Simulation summary

Q: What does r2SCAN meta-GGA give for ZnS (P3m1)?
A: The calculated band-gap energy is 2.5 eV.
Experimentally, ZnS (phase not stated) has a band gap of 3.7 eV (bulk).

Q: What does RPBE give for PtAsCu6 (Fm-3m)?
A: The calculated band-gap energy is 0.0 eV.

Task: estimate the RPBE+D3 result for PbSb2O6-type SrSb2O6 (P-31m) (-3.6% biaxial strain in the (0001) plane, other dimensions held).
Answer: calculated band-gap energy 3.6 eV
Experimentally, unstrained SrSb2O6 (P-31m) has a band gap of 5.0 eV (powder, optical).

Q: What does DFT (PBEsol) give for TaNbW2C2N2 (Pmm2)?
A: The calculated band-gap energy is 0.0 eV.

Q: What does GW (G0W0 from PBE) give for BN (Fmm2)?
A: The calculated band-gap energy is 5.0 eV.
Experiment gives BN (adamantine) a band gap of 6.5 eV (300 K).

Q: What does DFT-LDA give for RuCo2PtSi8 (R3m) (-3% biaxial strain in the (0001) plane)?
A: The calculated band-gap energy is 0.0 eV.

Q: What does DFT (PBEsol) give for TiMoN2 (Cc) (+1.5% biaxial strain in the (100) plane, other dimensions held)?
A: The calculated band-gap energy is 0.0 eV.

Task: estimate the HSE06@PBE result for Li7TaO6 (R3).
Answer: calculated band-gap energy 6.3 eV